Calculated properties

| formula | symmetry | method | result | experiment |
|---|---|---|---|---|
| stannite copper zinc germanium selenide | - | r2SCAN meta-GGA | a-axis lattice constant 5.579 Å; c-axis lattice parameter 11.186 Å | a = 5.606 Å (reported as stannite, Cu/Zn disorder likely, X-ray diffraction) |
| L12-ordered Mn3Ir | - | revPBE | a-axis lattice constant 3.718 Å | a = 3.78 Å (L12 (AuCu3 type)) |
| delafossite PdCrO2 | - | r²SCAN+D3 | a-axis lattice constant 2.903 Å; c-axis lattice parameter 18.151 Å | a = 2.923, c = 18.093 Å (delafossite, 300 K, hexagonal setting, synchrotron X-ray powder diffraction) |
| KInS2 | C2/c | MS2 | a-axis lattice constant 11.069 Å; unit cell dimension b 11.071 Å; c-axis lattice parameter 15.061 Å; ∠(a, c) 100.67 degrees | - |
| tetragonal CoGa3 | P42/mnm, tetragonal | RPBE | a-axis lattice constant 6.317 Å; c-axis lattice parameter 6.551 Å | a = 6.237, c = 6.435 Å (diffraction) |
| YAB (YAl3(BO3)4) | R32 | r²SCAN+D4 | a-axis lattice constant 9.272 Å; c-axis lattice parameter 7.200 Å | a = 9.293, c = 7.236 Å (diffraction) |
| cubic cerium monosulfide (CeS) | Fm-3m, cubic | DFT (PBEsol) | a-axis lattice constant 5.602 Å | a = 5.763 Å (NaCl type) |
| beta-manganese monoboride | - | LAK | a-axis lattice constant 5.671 Å; unit cell dimension b 2.954 Å; c-axis lattice parameter 4.190 Å | a = 5.563, b = 2.977, c = 4.147 Å (300 K, diffraction, on the paper's own axes) |